crystal & symmetry & system & theory & result & experimental value \\
\hline
In5GaSb6 & #21 & - & DFT-PBEsol & heat of formation -0.08 eV/atom & - \\
M'-type lutetium orthotantalate & - & +1% biaxial strain in the (100) plane & mBJ & orientationally averaged effective hole mass (harmonic average) 2.474 mₑ & - \\
Cr2CoGe & #123 & - & optPBE-vdW & cell volume per atom 11.9 Å3/atom & - \\
LaSbS & P4/nmm & - & vdW-DF3-opt2 & calculated bandgap 0.00 eV & - \\
Hf2TaSe4Te2 & #12 & +0.75% shear strain between [010] and [001] & HSE06+D3(BJ) & calculated bandgap 0.00 eV & - \\
BeCu3S4 & P-43m & - & SevenNet-0 (machine-learned potential) & cell volume per atom 17.0 Å3/atom & - \\
WZrS4 & #35 & - & vdW-DF3-opt1 & D(E) averaged from about 0.2 eV below to about 0.2 eV above E_F 0.615 states/eV per atom & - \\
CdHgSSe & #119 & - & DFT-r2SCAN & total energy with respect to the Pmm2-ordered phase -0.977 meV per atom & - \\
CsAlSe2 & #15 & - & SevenNet-l3i5+D3(BJ) (machine-learned potential) & heat of formation -1.18 eV/atom & - \\
Sc2Au2Zn3 & #12 & -1.2% biaxial strain in the (100) plane & DFT-r2SCAN & cell volume per atom 17.4 Å3/atom & - \\
Sc4SiSe3 & #65 & - & DFT-HSE06 & Debye temperature (elastic) 419.9 K & - \\
C6H4S4 & #2 & at 3 GPa & DSH & calculated E_g^dir 3.090 eV & - \\
C7H6N4S & #2 & at 1.5 GPa & r2SCAN+D3(BJ) & cell volume per atom 9.7 Å3/atom & C7H6N4S (P-1) at ambient pressure: volume = 11.13 Å³/atom (100 K, diffraction) \\
Pr2MnIr2 & #12 & - & DFT-PBEsol & average of the 15 shortest interatomic distances from the Pr site 3.243 Å & - \\
Ru2PtAl3 & #123 & - & SevenNet-l3i5 (machine-learned potential) & K_0 204 GPa & - \\
AlW4Mo5 & #123 & - & OFR2 & D(E) averaged from about 0.2 eV below to about 0.2 eV above E_F 0.721 states/eV per atom & - \\